Calculated properties

Within SevenNet-l3i5 (machine-learned potential), Ni₃CoTa₂ (R3̄m) is found to have a volume per atom of 13 Å^3/atom.
Li₂RbSbBr₆ (R3̄) (under biaxial strain of -1.6% in the (0001) plane) was studied in PET-MAD-S 1.6 (machine-learned potential), where its volume per atom equals 34 Å^3/atom.
Within PBEsol, Fe₂CrCSn (P4/mmm) is found to have a volume per atom of 11 Å^3/atom.
KHBr2 (P63/mmc) was studied in r2SCAN, where its volume per atom equals 36 Å^3/atom.
Within PBEsol, In6Sb2SeS3 (Amm2) is found to have a volume per atom of 24 Å^3/atom.
Within PBEsol, AlGaIn₃N₅ (R3m) is found to have a volume per atom of 14 Å^3/atom.
SnMgNa₂Se₄ (I4̄) (external pressure of 1 GPa) was studied in PBEsol (remark: doubtful: it relaxed to a cell whose proportions differ from the given one's by over 8%), where its volume per atom equals 27 Å^3/atom.
Within LDA, Cd2ZnSe2Te (I-4m2) is found to have a volume per atom of 27 Å^3/atom.
OsNb₁₁ (Immm) was studied in GFN1-xTB (tight binding), where its volume per atom equals 18 Å^3/atom.
Within LDA, BaHBrCl (Pm) (external pressure of 1 GPa) is found to have a volume per atom of 24 Å^3/atom.
Within PBEsol+D3(BJ), AlInPAs (R3m) is found to have a volume per atom of 23 Å^3/atom.
Within r2SCAN, MgTiCuZn (F-43m) (at 5 GPa) is found to have a volume per atom of 14 Å^3/atom.
Within PBEsol, In₂Pt₂CdMg (P4̄m2) (under biaxial strain of +1% in the (001) plane) is found to have a volume per atom of 21 Å^3/atom.
Within r2SCAN+D3(BJ), InSbTe₃ (R3m) is found to have a volume per atom of 32 Å^3/atom.
Within LDA, Al₄CuAg₂Pt (P3m1) is found to have a volume per atom of 15 Å^3/atom.
Zn₂GeTe₄ (I4̄2m) (-1.5% [100] uniaxial strain) was studied in r2SCAN, where its volume per atom equals 31 Å^3/atom.
β-PtO2 (Pnnm) (-3% uniaxial strain along [001]) was studied in PBEsol, where its volume per atom equals 11 Å^3/atom.
Within MACE-MPA-0 (machine-learned potential), Al₃GaAs₂PSb (Pm) is found to have a volume per atom of 24 Å^3/atom.
In3AlAs2Sb2 (P3m1) was studied in PET-OMat-S (machine-learned potential), where its volume per atom equals 31 Å^3/atom.
AgCuGa2Se4 (I-4) (at 6 GPa) was studied in PET-OMAD-S (machine-learned potential), where its volume per atom equals 21 Å^3/atom.
Within r2SCAN, BaTl2 (Imma) is found to have a volume per atom of 34 Å^3/atom.
Within HSE06, GaCdAsSe (R3m) is found to have a volume per atom of 26 Å^3/atom.
CH₃Cl (Cmc2₁) (external pressure of 6 GPa) was studied in optB88-vdW, where its volume per atom equals 9 Å^3/atom.
Within PBEsol, wurtzite BAs (P63mc) is found to have a volume per atom of 14 Å^3/atom. As measured, BAs (F-43m) has a volume of 13.63 Å³/atom (diffraction).